Calculated properties

Formula  Space group  System  Method  Remark  Cell volume per atom [A^3/atom]  experiment
33R-SiC  R3m  +1.2% biaxial strain in the (10-10) plane  Vashishta (force field)  -  10.5  unstrained SiC (P3m1): volume 10.35 Å³/atom (diffraction)
lithium tin fluoride Li<sub>2</sub>SnF<sub>6</sub>  P321  +2% biaxial strain in the (10-10) plane  DFT-HSE06  doubtful: this method may have relaxed the cell to another structure than the given one  12.0  -
SnGeSSe<sub>3</sub>  P3m1  +1.6% biaxial strain in the (0001) plane  SevenNet-0+D3(BJ) (machine-learned potential)  -  23.9  -
YFe<sub>2</sub>GeP  I4mm  -1.2% uniaxial strain along [110]  MACE-MPA-0 (machine-learned potential)  -  14.7  -
intermetallic YRuZn<sub>4</sub>  F-43m  -  MS2  -  15.1  -
TiNi4Al5  P4/mmm  +2% biaxial strain in the (001) plane  MEAM (force field)  doubtful: it relaxed to a cell whose proportions differ from the given one's by over 8%  13.2  -
intermetallic MgZrZn  P4/nmm  -  DFT (LDA)  -  18.5  -
AsSeF  P2<sub>1</sub>  -  DFT (LDA)  -  17.7  -
intermetallic YRu<sub>2</sub>Cd<sub>3</sub>  P6/mmm  at 5 GPa  r2SCAN+D3(BJ)  -  18.8  -
Ba1 Fe1 O6 Sc1 Sr1  No. 216  -  TM  -  12.4  -
Sc<sub>8</sub>Pt<sub>4</sub>Cu<sub>2</sub>ZnCd  P2/m  -2.4% biaxial strain in the (001) plane  SevenNet-l3i5 (machine-learned potential)  -  17.9  -
intermetallic CaY<sub>2</sub>Pt<sub>3</sub>  P4/mmm  -  PET-OMat-S (machine-learned potential)  -  21.6  -
BaGdO<sub>6</sub>I  P312  -  SCAN+rVV10  -  16.8  -
intermetallic VMn<sub>4</sub>Mo<sub>5</sub>  P4/mmm  -  DFT-PBEsol  -  13.1  -
Pd8Ge  I4/mmm  -  mBEEF  -  14.6  -
tantalum niobium boride TaNb<sub>3</sub>B<sub>4</sub>  Pm-3m  -1.6% uniaxial strain along [110]  SG4  -  11.8  -
α-SnSe  Pnma  -  r2SCAN+rVV10  -  27.4  SnSe (Fm-3m): volume 27.27 Å³/atom (diffraction)
SiZr<sub>3</sub>SnO<sub>10</sub>  R3m  -  MACE-MPA-0 (machine-learned potential)  -  10.7  -
Al<sub>4</sub>Si<sub>2</sub>SeS  P1  -  DFT-r2SCAN  -  22.6  -
Sn3CGe2  P-4m2  -  MACE-MPA-0 (machine-learned potential)  -  24.3  -
nickel silicide Ni<sub>5</sub>Si<sub>2</sub>  C2/c  -  DFT-r2SCAN  -  10.8  -
potassium sodium manganese chloride KNaMnCl<sub>6</sub>  P312  -  r2SCAN+rVV10  -  27.1  -
BaLa2Nb2O9  I4/mmm  -  DFT-HSE06  -  14.1  -
Pd3Se4  C2/m  -0.5% uniaxial strain along [100]  DFT-HSE06  -  19.4  -